## La2 O4 S1 Ti1 (space group Imm2, No. 44)
derived from G₀W₀@r2SCAN results
calculated G₀W₀ quasiparticle band gap: 4.67 eV

## Br1 F6 In2 Ta1 (space group P$\bar{3}$, No. 147)
derived from G₀W₀@r2SCAN results
calculated G₀W₀ quasiparticle band gap: 4.08 eV

## Ba2 H4 La3 P3 (space group I4/mmm, No. 139)
derived from G₀W₀@r2SCAN results
calculated G₀W₀ quasiparticle band gap: 0.32 eV

## As1 P4 Sc1 (space group P2$_{1}$/m, No. 11)
derived from G₀W₀@r2SCAN results
calculated G₀W₀ quasiparticle band gap: 0.73 eV

## Ba1 H1 Sn1 (space group P2$_{1}$/m, No. 11), gap: G0W0, wavelength: 1064, thickness: 500
derived from G₀W₀@r2SCAN results
calculated G₀W₀ quasiparticle band gap: 0.50 eV

## Ge1 Te1 (space group Pnma, No. 62)
derived from G₀W₀@r2SCAN results
calculated G₀W₀ quasiparticle band gap: 0.67 eV
observed: Ge1 Te1 (distorted rock salt, R3m): band gap = 0.6 eV

## In1 Na1 Te2 (space group I4/mcm, No. 140)
derived from G₀W₀@r2SCAN results
calculated G₀W₀ quasiparticle band gap: 1.68 eV

## KReP2 (space group P63/mmc)
derived from G₀W₀@r2SCAN results
calculated G₀W₀ quasiparticle band gap: 1.05 eV